DFT results

We ran rigid-ion Morse (force field) on Ba1 O8 Si2 Sr2 Zn1 [#164] ((11-20)-plane biaxial strain: -1.5%) and found that its volume is 13 A^3/atom.
When Ag3 Ca1 Zn2 [#65] is calculated with GGA-PBEsol, the volume is 19 A^3/atom.
When SrZnTeO5 [C2/c] is calculated with r²SCAN, the volume is 14 A^3/atom.
When Cu2 Hg1 Se1 Sn1 Te3 [#8] is calculated with HSE06, the volume is 29 A^3/atom.
When SrCaN4 [C2] (+1% uniaxial strain along [010]) is calculated with MACE-MPA-0 (machine-learned potential), the volume is 15 A^3/atom.
When Al2 As3 In5 P4 [#160] ((0001)-plane biaxial strain: +2.4%) is calculated with r²SCAN, the volume is 26 A^3/atom.
When S1 Se3 Sn3 Te2 [#156] is calculated with HSE06+D3(BJ), the volume is 26 A^3/atom.
When Au1 Ca2 Pd1 [#123] is calculated with HISS+SOC, the volume is 23 A^3/atom.
When triiron silicide [#225] is calculated with HSE06 (remark: doubtful), the volume is 12 A^3/atom. When it is measured, the volume is 11.24 Å³/atom (diffraction).
We ran HSE06 on Hg3 I3 N1 [#6] and found that its volume is 32 A^3/atom.
We ran SevenNet-0 (machine-learned potential) on Y3BiO2S4 [Cm] and found that its volume is 20 A^3/atom.
We ran r²SCAN on Ca1 Ru1 Sn1 [#129] and found that its volume is 24 A^3/atom.
When Ag2 Cs1 I3 [#71] is calculated with WC, the volume is 37 A^3/atom. Measurements on Ag2 Cs1 I3 (Pnma) find a volume of 39.52 Å³/atom (diffraction).
When Cd2 Mg1 S2 Te1 [#156] ((0001)-plane biaxial strain: +4.5%) is calculated with r²SCAN, the volume is 29 A^3/atom.
We ran GGA-PBEsol on Hf2 N1 Si1 [#194] and found that its volume is 14 A^3/atom.
When Au2Al2Se3Te [C2] is calculated with r²SCAN, the volume is 26 A^3/atom.
When SnGeS4 [I-4] (+3% biaxial strain in the (100) plane) is calculated with GGA-PBEsol, the volume is 27 A^3/atom.
When Sb3AsS2Se4 [Cm] is calculated with PET-OMat-S+D3(BJ) (machine-learned potential), the volume is 25 A^3/atom.
When Cs1 I4 K2 Rb1 [#10] (under 2 GPa pressure) is calculated with LDA, the volume is 40 A^3/atom.
We ran SevenNet-l3i5 (machine-learned potential) on Cs1 Ir1 O2 [#166] and found that its volume is 16 A^3/atom.
When YCuTl5 [P4/mmm] is calculated with SevenNet-l3i5 (machine-learned potential), the volume is 26 A^3/atom.
We ran MACE-MPA-0 (machine-learned potential) on MgTe [R3m] and found that its volume is 34 A^3/atom. As measured, MgTe (P63mc) has a volume of 33.00 Å³/atom (diffraction).
When Ga2 Zn1 Zr1 [#123] (under 1.5 GPa pressure) is calculated with PET-MAD-S 1.6 (machine-learned potential), the volume is 16 A^3/atom.
We ran r²SCAN+SOC on B4 Mo1 V1 [#191] and found that its volume is 8 A^3/atom.
When Au4Sn2Se3STe2 [P1] is calculated with GGA-PBEsol, the volume is 27 A^3/atom.
When Be2 S1 Se4 Zn3 [#160] (under 4 GPa pressure) is calculated with GGA-PBEsol, the volume is 19 A^3/atom.
We ran r²SCAN on Cu2 V3 [#139] (under 3 GPa pressure) and found that its volume is 12 A^3/atom.
When InGa2Al3Sb6 [Pmm2] is calculated with LDA, the volume is 29 A^3/atom.
We ran r²SCAN on Ga2 Mg1 Si2 [#139] and found that its volume is 19 A^3/atom.
When MgMnPt4Au2N2 [I4/mmm] is calculated with OFR2 (remark: not the ground state), the volume is 14 A^3/atom.
When B3 Rh2 [#194] is calculated with SCAN+rVV10, the volume is 10 A^3/atom.
We ran PET-OMAD-S (machine-learned potential) on Al3 Ta2 [#43] and found that its volume is 16 A^3/atom.